Computed values

When TaAs (tantalum monoarsenide) (No. 225) (ISPIN = 1) is calculated with DFT-r2SCAN, the volume per atom is 18.0 A^3/atom.
We ran r2SCAN+U on pyrochlore lutetium dititanate and found that its bulk modulus K is 210 GPa.
We ran DFT-r2SCAN on the (010) surface of Hf5Zr2N2 (C2/m) and found that its surface formation energy is 1.70 J/m2.
We ran DFT-HSE06 on chalcopyrite ZnGeP2 (I-42d) and found that its computed lowest direct bandgap is 2.06 eV, its computed SOC-corrected band gap is 1.92 eV, its mass per unit volume is 4.13 g/cm^3 and its formation energy with respect to competing phases is -36 meV per atom. When it is measured, the smallest direct gap is 2.34 eV (chalcopyrite, 298 K, at Gamma), the band gap is 2.0 eV (single crystal, absorption edge and electroreflectance) and the density is 4.12 g/cm³ (single crystal).
When sodium at an interstitial site in Si(CN$_2$)$_2$ (silicon dicarbodiimide) (No. 224) is calculated with r2SCAN, against HSE06's band edges, the donor ionization energy ΔE$_D$ from the conduction band edge is 1.75 eV, the E$_A$ − E$_V$ is 4.77 eV and the trap depth of the deepest defect level, relative to the nearest band edge is 1.75 eV.
We ran DFT-r2SCAN on CdAs$_2$ (cadmium diarsenide) (No. 96) and found that its enthalpy of formation is -0.14 eV per atom. Experiment gives CdAs2 (I4122) a formation enthalpy of -4.2 kcal/mol (298 K).
When the (0001) surface of NiAsO3 (P-31m) is calculated with r2SCAN+U, the surface formation energy is 0.63 J/m2.
When Mo$_2$NiP(100) (No. 11) (ISPIN = 1) is calculated with DFT-r2SCAN, the surface formation energy is 2.10 J/m2.
When ZrCoNi (No. 74) is calculated with DFT-r2SCAN, the enthalpy of formation is -0.29 eV per atom.
We ran DFT-r2SCAN on Sc$_7$Cu$_2$Te$_2$ (No. 44) and found that its bulk modulus K is 74 GPa.
We ran DFT-r2SCAN on Cu$_{64}$O (No. 225) (ISPIN = 1) and found that its enthalpy of formation is 0.00 eV per atom.
When CaPbTe$_2$(10$\bar{1}$4) (No. 166) is calculated with r2SCAN+rVV10, the E$_{vac}$ − E$_{VBM}$ is 4.65 eV.
We ran DFT-r2SCAN on CaRh$_6$GeAs$_3$ (No. 187) and found that its mass per unit volume is 9.32 g/cm^3, its formation energy with respect to competing phases is -16 meV per atom, its energy of cohesion is 5.03 eV per atom and its density of states at the Fermi energy is 0.44 per eV per atom.
When Hf$_4$O(221) (No. 64) is calculated with DFT-r2SCAN, the surface formation energy is 2.01 J/m2.
When LaGaTe$_2$ (No. 11) is calculated with DFT-r2SCAN, the mass per unit volume is 6.43 g/cm^3, the formation energy with respect to competing phases is 39 meV per atom and the energy of cohesion is 4.08 eV per atom.
We ran the study of adsorption in HSE06+D4 (starting from r2SCAN+rVV10's structures) on Zn$_2$TeS(110) (No. 122) and found that its oxygen adsorption energy E$_{ads}$ at the HSE06-D4 level is 1.95 eV, its sulfur adsorption energy E$_{ads}$ at the HSE06-D4 level is 0.39 eV and its HSE06-D4 adsorption energy of O relative to that of S is 1.565 eV.